Simulation summary

- intermetallic Mg5LaAg4(101) slab in P4/mmm, #123, slab thickness = 9.7 Å: HISS theoretical bandgap energy 0.0 eV
- intermetallic Y2IrRh in Fm-3m, #225, Ag dopant on an Ir site, substitution level 1/8: r2SCAN electronic DOS in a window of about ±0.4 eV centered on the Fermi energy 0.423 states/eV per atom
- intermetallic BaCu2Al3 in P6/mmm, #191, neutral Cu vacancy defect, 36-site supercell, all Δμ = 0 relative to the elemental phases: PET-OMat-S (machine-learned potential) defect formation energy 0.9 eV
- hafnium copper germanide (HfCuGe2) in P4/nmm, #129: r2SCAN electronic DOS in a window of about ±0.4 eV centered on the Fermi energy 0.348 states/eV per atom
- STe in C2, #5: rVV10 (remark: doubtful: it relaxed to a cell whose proportions differ from the given one's by over 8%) Voigt–Reuss–Hill shear modulus 12.18 GPa, Hill Young's modulus E_H 31.22 GPa, ΔH_mix from the P3221 end members S and Te 14.02 meV per atom, polycrystalline Poisson's ratio ν (Hill average) 0.282
- Rb4CuSi2O7 in P-1: WC max. atomic spin moment m_s 0.493 Bohr magnetons
- ZrSi2 in Cmcm: PBEsol unit-cell edge length a 3.674 Å, cell parameter along the b axis 14.57 Å, cell parameter along the c axis 3.657 Å, calculated density 5.003 g/cm^3, mean nearest-neighbor separation 2.566 Å, shortest interatomic contact 2.411 Å [observed: a = 3.72, b = 14.76, c = 3.67 Å (diffraction, on the paper's own axes), density = 4880 kg/m³ (orthorhombic)]
- GeSeTe in C2, #5, neutral Se vacancy defect, 36 atoms per supercell: HSE06 theoretical widest gap in the density of states around E_F 1.155 eV, theoretical occupied-unoccupied gap 1.155 eV
- intermetallic Hf6GaBi2 in P-62m, #189: HSE06 theoretical bandgap energy 0.0 eV
- ordered Ba0.5Ca1.5PdO3 in C2, #5: revTPSS (remark: doubtful: it includes the strain energy of another functional's geometry) formation enthalpy -2.1 eV atom⁻¹
- intermetallic Ta4Pd(001) slab in Fmmm, #69, slab thickness = 11.1 Å: HISS (remark: doubtful: it includes the strain energy of another functional's geometry) specific surface energy 2.8 J/m²
- intermetallic Ti5Sn3 in P63/mcm, #193, As dopant on a Sn site, with 16.7% arsenic: vdW-DF electronic DOS in a window of about ±0.4 eV centered on the Fermi energy 0.917 states/eV per atom
- intermetallic WPt2Ni2 in C2/m, #12: r2SCAN+rVV10 electronic DOS in a window of about ±0.2 eV centered on the Fermi energy 0.735 states/eV per atom
- N2Pd9Te16 in R3m, #160, dopants on mutually distant sites: PBEsol electronic DOS in a window of about ±0.4 eV centered on the Fermi energy 0.528 states/eV per atom, pair interaction energy E_int (negative values indicate attraction) -0.117 eV
- Cu3Au-type Pt3Ti(311) slab, slab thickness = 7.1 Å: HSE06 E_vac − E_F 4.9 eV [observed: Pt3Ti (Pm-3m): work function = 5.02 eV (single crystal, (111) face, ultraviolet photoelectron spectroscopy)]
- Nb2TiMoC4 in I-4m2, (100) surface, 8.8 Å film: PBEsol electronic DOS in a window of about ±0.2 eV centered on the Fermi energy 0.463 states/eV per atom
- intermetallic Pt4AuSn in P21/m, #11, Al dopant on a Pt site (next to 1 Au, 10 Pt and 1 Sn), substitution level 1/16: r2SCAN+SOC (remark: doubtful: it includes the strain energy of another functional's geometry) ΔE_sub -1.9 eV
- CoMnNi2Pd2Pt6 in Pm, #6: MACE-MPA-0 (machine-learned potential) formation enthalpy -0.1 eV atom⁻¹
- Cl6CsSb in R-3, #148, neutral Cl vacancy defect, 32 atoms per supercell: GW (G0W0@r2SCAN) (remark: doubtful) theoretical widest gap in the density of states around E_F 2.490 eV
- intermetallic MnFeGa12 in Amm2, #38, neutral Ga vacancy defect (next to 1 Fe, 9 Ga and 1 Mn), 28 atoms per supercell: r2SCAN (remark: doubtful: a label or description may not fit the structure that was computed) mean radial displacement of the defect's first coordination shell (positive outward) -0.262 Å
- intermetallic Co2Ni8Zn in C2/m, #12: HISS (remark: doubtful: the cells may be in different spin or electronic states, so their differences needn't come from the stated change) electronic DOS in a window of about ±0.4 eV centered on the Fermi energy 0.295 states/eV per atom, degree of spin polarisation around E_F -30.71 %, max. atomic spin moment m_s 2.213 Bohr magnetons
- BrNaO2S(010) slab in P21/m, #11, slab thickness = 8.2 Å: r2SCAN IP 7.1 eV
- magnesium cadmium zinc telluride (MgCdZnTe3) in Cm, #8, (010) surface plane, slab thickness = 6.7 Å: r2SCAN+SOC (remark: doubtful: it includes the strain energy of another functional's geometry) specific surface energy 0.3 J/m²
- intermetallic ScPd2Cu(100) slab in I4/mmm, #139, slab thickness = 10.1 Å: MACE-MPA-0 (machine-learned potential) specific surface energy 1.4 J/m²